DFT (PBE) gives YScInN₃ (I4mm) a volume of 13 Å³/atom.

DFT (PBE) predicts that LaLuF₆ (P2/m) has a volume of 16 Å³/atom.

optB88-vdW predicts that blue gold (AuIn₂) has a volume of 25 Å³/atom. Measurements on AuIn2 (Fm-3m) find a volume of 22.91 Å³/atom (diffraction).

PET-MAD-S 1.6 (machine-learned potential) predicts that defect chalcopyrite CdGa₂S₄ (+3% uniaxial strain along [100]) has a volume of 23 Å³/atom. Measurements on unstrained CdGa2S4 (I-4) find a volume of 22.37 Å³/atom (diffraction).

DFT (PBEsol) gives CoPdPAs (Pmm2) a volume of 14 Å³/atom.

DFT (PBE) predicts that TaCr₅N₆ (P-6m2) (+3% biaxial strain in the (0001) plane) has a volume of 9 Å³/atom.

PET-OMat-S+D3(BJ) (machine-learned potential) predicts that Sc4InN5 (Immm) (+0.75% biaxial strain in the (100) plane) has a volume of 12 Å³/atom.

revPBE gives rock-salt TaC a volume of 11 Å³/atom. In the lab, TaC (Fm-3m) shows a volume of 11.04 Å³/atom (diffraction).

MACE-MPA-0 (machine-learned potential) predicts that YBa₂Cu₃O₇ (Pmmm) has a volume of 14 Å³/atom. When it is measured, the volume is 13.24 Å³/atom (diffraction).

MACE-MPA-0 (machine-learned potential) predicts that rhombohedral KNbO₃ has a volume of 14 Å³/atom. Measurements on KNbO3 (P4mm) find a volume of 12.98 Å³/atom (diffraction).

DFT (PBEsol) gives SnWO5 (I4mm) a volume of 19 Å³/atom.

GFN1-xTB (tight binding) gives Ga₄Al₂P₅As (Pmm2) a volume of 22 Å³/atom.

MACE-MPA-0 (machine-learned potential) gives SnSi₃C₂Ge₂ (P3m1) a volume of 16 Å³/atom.

DFT (PBE) predicts that Hf₂V (P-3m1) (at 1 GPa) has a volume of 20 Å³/atom.

PET-OMat-S (machine-learned potential) gives FeB-type YPt a volume of 22 Å³/atom.

PET-MAD-S 1.6 (machine-learned potential) predicts that Sr₂AuC (Cmcm) (remark: doubtful: it relaxed to a cell whose proportions differ from the given one's by over 8%) has a volume of 25 Å³/atom.

DFT (PBE) predicts that RhCo₄Ag (P-6) has a volume of 13 Å³/atom.

PBE+D3(BJ) predicts that K₂CaH₂Cl₂ (P4/mmm) has a volume of 26 Å³/atom.

PET-OMAD-S (machine-learned potential) predicts that Na₂La₂Zr₃O₁₀ (I4/mmm) (at 2 GPa) has a volume of 14 Å³/atom.

MACE-MPA-0+D3(BJ) (machine-learned potential) predicts that Ga₂S₂Te (I4₁md) (-2.4% biaxial strain in the (001) plane) has a volume of 25 Å³/atom.

PBE+D3(BJ) gives W₃ZrS₄Se₄ (P-6m2) (-1.2% biaxial strain in the (0001) plane) a volume of 19 Å³/atom.

DFT (PBE) gives OsPAs (Pmn2₁) (at 6 GPa) a volume of 16 Å³/atom.

PBE+U predicts that SrEu3Ge6Si2 (C2) has a volume of 25 Å³/atom.

DFT (r2SCAN) gives TiTa2Nb3N6 (P3m1) a volume of 11 Å³/atom.

vdW-DF-cx gives BiRuAl₂O₆ (R3) (at 5 GPa) a volume of 10 Å³/atom.

MACE-MPA-0 (machine-learned potential) predicts that Co₂NiSi₆ (I4/mmm) (-2% uniaxial strain along [100]) has a volume of 13 Å³/atom.

DFT (PBE) predicts that PtSi (P213) has a volume of 15 Å³/atom. In the lab, PtSi (Pnma) shows a volume of 14.79 Å³/atom (diffraction).

DFT (PBE) predicts that CoPtNi2 (C2/m) has a volume of 12 Å³/atom.

DFT (r2SCAN) gives zinc-blende InP (F-43m) a volume of 26 Å³/atom. In experiments on it, the volume is 25.03 Å³/atom (diffraction).

Tersoff (force field) predicts that CSi₅ (P-6m2) (+0.5% biaxial strain in the (0001) plane) has a volume of 16 Å³/atom.

PBE+D3(BJ) gives Hf₂ZrSe₆ (P-3m1) (-3% biaxial strain in the (0001) plane) a volume of 23 Å³/atom.

MACE-MPA-0 (machine-learned potential) predicts that TiFeO3 (R3c) (+1% biaxial strain in the (0001) plane) has a volume of 11 Å³/atom. In experiments on unstrained TiFeO3 (R-3), the volume is 10.53 Å³/atom (diffraction).